Simulation summary

AuGa intermetallic, (001) surface slab, approximately 13 Å thick, with Sn on the outermost Ga sites; GGA-PBE; DOS near E$_{F}$ (about ±0.2 eV): 0.436 states/eV per atom
ordered Sc$_{0.5}$Al$_{0.5}$N [Pna2$_{1}$, orthorhombic], (010)-oriented surface, 6.8-Å-thick slab; GGA-PBEsol; surface energy γ: 1.9 J/m^2
wurtzite silicon carbide, (10-10)-oriented surface, 5.4 Å layer with hydrogen surface passivation; HSE06@PBE; computed min. direct gap: 4.551 eV; vs experiment: bulk SiC (3C, F-43m): smallest direct gap = 6.0 eV (298 K)
magnesium copper indium sulfide MgCuIn$_{4}$S$_{8}$ [F-43m, cubic]; GGA-PBEsol; crystal density: 4.472 g/cm3; nearest-neighbor distance averaged over all atoms: 2.435 angstrom; length of lattice vector a: 10.61 angstrom; mean separation ⟨d⟩ between copper and its 4 closest neighbors: 2.318 angstrom; mean separation ⟨d⟩ between magnesium and its 4 closest neighbors: 2.425 angstrom
NaSb$_{3}$F$_{10}$ [P6$_{3}$, hexagonal], neutral missing F atom (site 2 of 4), 28 atoms/cell; HSE06@PBE; computed max. energy gap near E$_{F}$: 2.695 eV; computed gap between the highest occupied and lowest unoccupied levels: 2.076 eV; total magnetization of the cell: 1 Bohr magnetons; highest spin magnetic moment among all atomic sites: 0.327 Bohr magnetons; vs experiment: undoped NaSb3F10 (P63): optical gap = 5.0 eV (at an unstated temperature)
Mo3S5Se [Cm], sheet, 1 layer; PBE+D3(BJ); nearest-neighbor distance averaged over all atoms: 2.414 angstrom; separation of the outermost nuclei along the surface normal: 3.315 angstrom; length of lattice vector a: 3.174 angstrom; cell length b: 16.48 angstrom
ordered Cd$_{0.5}$Mg$_{0.5}$S$_{0.5}$Se$_{0.5}$ [P3m1, trigonal], Ag at the Cd position, on 1 of 9 sublattice sites; GGA-PBE (remark: doubtful); total magnetization of the cell: 0.293 Bohr magnetons; highest spin magnetic moment among all atomic sites: 0.052 Bohr magnetons
ordered Sn$_{0.375}$Si$_{0.125}$Ge$_{0.5}$ [P-43m, cubic]; GGA-PBE; length of lattice vector a: 6.056 angstrom
CoNiGeSi [P2$_{1}$, monoclinic]; PET-OMat-S (machine-learned potential); K$_{0}$: 169 GPa
vacancy-ordered double perovskite cesium hexabromoplatinate, In at the Pt position, on 1 of 4 sublattice sites; GGA-PBEsol (remark: doubtful); total magnetization of the cell: 0.475 Bohr magnetons; highest spin magnetic moment among all atomic sites: 0.031 Bohr magnetons
Sn2PtS3Se3 [Cm], neutral Pt vacancy, 36-atom cell, from the pure elements; r2SCAN+rVV10; formation enthalpy: 5.3 eV
CSi$_{7}$ [R3, rhombohedral]; GGA-PBEsol; DOS near E$_{F}$ (about ±0.4 eV): 0.164 states/eV per atom
silver (Ag), (0001) surface slab, around 7 Å in thickness; GGA-PBE; E$_{vac}$ − E$_{F}$: 4.4 eV
InAlNSb [R3m, rhombohedral], (11-20)-oriented surface, 7.7-Å-thick slab; LDA; ionization energy: 4.7 eV
3R-indium monoselenide, free-standing 2D crystal, 3 monolayers; r2SCAN+D4; hole effective mass (harmonic mean over directions): 1.506 m₀
AlFeCo$_{2}$ intermetallic [P4/mmm, tetragonal], Mo at the Fe position, doped with 12.5% molybdenum; GGA-PBEsol; length of lattice vector a: 3.984 angstrom; unit-cell parameter c: 2.867 angstrom; mean distance between the dopant and its 8 nearest neighbours: 2.474 angstrom; lattice volume change on a per-atom basis: 1.372 %
WC-type NbN [P-6m2], O substituting for N, 1 in 18; rev-vdW-DF2; DOS near E$_{F}$ (about ±0.4 eV): 0.093 states/eV per atom
HfPdAl intermetallic [F-43m, cubic], (110)-oriented surface, 8.7-Å-thick slab; LDA; E$_{vac}$ − E$_{F}$: 4.2 eV
MnPd2 [Pnma], neutral Pd vacancy (site 1 of 2), 24-atom cell, Mn-rich; PET-OMat-S (machine-learned potential); formation enthalpy: 1.2 eV
Bi$_{4}$AsTe$_{4}$Cl [C2/m, monoclinic], free-standing 2D crystal, 1 monolayer; PBE+D3(BJ); heat of formation: -0.2 eV per atom
copper chromium disulfide (CuCrS$_{2}$) [R3m, rhombohedral], neutral H interstitial, 28 atoms/cell; r2SCAN+rVV10; computed max. energy gap near E$_{F}$: 0.214 eV; computed gap between the highest occupied and lowest unoccupied levels: 0.024 eV; vs experiment: CuCrS2 (R3m): band gap = 0.83 eV (nanostructure, UV-vis-NIR absorption)
Al2TaNbO8 [Cm]; GGA-PBEsol; hole effective mass (harmonic mean over directions): 2.748 m₀
Ge2BiSbTe5 [Cm]; WC (remark: doubtful: it includes the strain energy of another functional's geometry); mixing enthalpy with respect to Cm Ge$_{2}$Sb$_{2}$Te$_{5}$ and Cm Ge$_{2}$Bi$_{2}$Te$_{5}$: 0.714 meV atom⁻¹
rock-salt InN [Fm-3m], (001) surface, 9.4 Å film; GGA-PBE; computed band gap: 0.0 eV; vs experiment: bulk InN (P63mc): band gap = 0.7 eV (photoluminescence)